First-principles data

r2SCAN+U predicts that rhombohedral AgFe3(SO4)2(OH)6 in R-3m, #166 (at a temperature of 300 K) has a lattice thermal conductivity (a) of 1.2 W/(m K), a lattice thermal conductivity (b) of 1.2 W/(m K) and a lattice thermal conductivity (c) of 0.70 W/(m K).

DFT (r2SCAN) gives K2SrV4O12 in P4/nbm (at 300 K) a lattice thermal conductivity within one 100 nm grain (a) of 1.1 W/(m K), a lattice thermal conductivity within one 100 nm grain (b) of 1.1 W/(m K) and a lattice thermal conductivity within one 100 nm grain (c) of 1.5 W/(m K).

r2SCAN+SOC predicts that monoclinic LaFeN3 in C2/m, #12 has a magnetic anisotropy constant of 0.34 MJ/m³ and a magnetic anisotropy energy of 0.17 meV per magnetic atom.

HSE06+SOC predicts that hole transport in trigonal Bi2Sn2Te5 in P-3m1, #164 has a highest power factor over relaxation time (900 K) of 66 ×10¹⁰ W/(m K² s).

DFT (r2SCAN) gives orthorhombic CoPt2 in Cmcm, #63 a field gradient Vzz (Co) of -3.63 ×10²¹ V/m², a field gradient's asymmetry (Co) of 0.34, a quadrupole coupling size (Co) of 36.9 MHz and a highest NQR line (Co) of 7.80 MHz.

DFT (r2SCAN) gives tetragonal La2Ni4PtSb3 in P-4m2, #115 a field gradient Vzz (Pt) of 10.0 ×10²¹ V/m² and a field gradient's asymmetry (Pt) of 0.00.

DFT (r2SCAN) predicts that a neutral neodymium vacancy defect in tetragonal NdScSi in I4/mmm, #139 (μ_Nd at the Nd-rich limit) (remark: ends as Sc on Nd's site beside a vacancy of Sc) has a formation energy of 2.16 eV.

r2SCAN+rVV10 gives orthorhombic La3CoBi in Cmmm, #65 a states at Fermi level with spin-orbit coupling of 0.77 per eV per atom.

DFT (r2SCAN) gives tetragonal LaAu2GaAl in I-4m2, #119 a quadrupole coupling size (Au) of 17.3 MHz and a highest NQR line (Au) of 9.98 MHz.

HSE06+SOC gives electrons in MgP2 in P43212 a Seebeck coefficient at 600 K (doping 1e+18 per cm³) of -602 μV/K, a Seebeck coefficient at 600 K (doping 1e+19 per cm³) of -404 μV/K, a Seebeck coefficient at 600 K (doping 1e+20 per cm³) of -210 μV/K and a Seebeck coefficient at 600 K (doping 1e+21 per cm³) of -69 μV/K.

DFT (r2SCAN) gives rhombohedral Ba2YbTaO6 in R-3, #148 an energy above hull of 0.0 meV/atom, a cohesive energy of 6.49 eV/atom, a density of 8.13 g/cm³ and a formation energy with spin-orbit coupling of -3.394 eV/atom.

DFT (r2SCAN) gives tetragonal TiTaVRh in P4mm, #99 a log moment slope with log volume of 5.94 and a hydrostatic bulk modulus of 184 GPa.

G0W0@r2SCAN gives cubic CeO2 (r2SCAN-optimized structure) a calculated band gap of 3.25 eV. Experimentally, it has a band gap of 3.2 eV (fluorite, single crystal, UV-visible absorption).

DFT (r2SCAN) predicts that the Mössbauer hyperfine parameters of 193Ir in tetragonal TaV2Ir in P4_2/mmc, #131 has a quadrupole splitting (Ir) of -1.38 mm/s, a field gradient Vzz (Ir) of -8.80 ×10²¹ V/m² and a field gradient's asymmetry (Ir) of 0.30.

r2SCAN+SOC predicts that orthorhombic Ti2VAl3 in Cmmm, #65 has a magnetic anisotropy constant of 0.046 MJ/m³ and a magnetic anisotropy energy of 0.027 meV per magnetic atom.

r2SCAN+SOC gives trigonal RbFeMo2O8 in P-3m1, #164 an orbital moments (spins along a, Fe) of 0.010 μB and an orbital moments (spins along [0.50 1 0.08], Fe) of 0.010 μB.